{"compound": "TiTa4C4", "space_group": "I4/m", "method": "DFT-r2SCAN", "calculated E_gap [eV]": 0.00}
{"compound": "Ca8InMg2", "space_group": "Imm2", "method": "DFT-PBEsol", "calculated E_gap [eV]": 0.00}
{"compound": "Hg3SSe2", "space_group": "Cmc21", "method": "r²SCAN0", "calculated E_gap [eV]": 0.36}
{"compound": "Sb2ScY(100) surface", "space_group": "Pmmn", "system": "8.4 Å film", "method": "DFT (LDA)", "calculated E_gap [eV]": 0.00}
{"compound": "ordered W0.5Mo0.5S2", "space_group": "Cmm2", "system": "two-dimensional crystal, 1 layer", "method": "DFT (LDA)", "calculated E_gap [eV]": 1.74, "experiment": "W0.5Mo0.5S2 (alloy, P63/mmc): optical gap = 1.87 eV (1 layer, reflectance contrast at room temperature)"}
{"compound": "BCrW(100) surface", "space_group": "Immm", "system": "6.1 Å film", "method": "HISS", "calculated E_gap [eV]": 0.00}
{"compound": "PdTa(110) surface", "space_group": "P4/mmm", "system": "9.8 Å film", "method": "AM05", "calculated E_gap [eV]": 0.00}
{"compound": "TiTaWRu", "space_group": "P4mm", "system": "(110) surface, 17.7 Å film", "method": "r²SCAN+rVV10", "calculated E_gap [eV]": 0.00}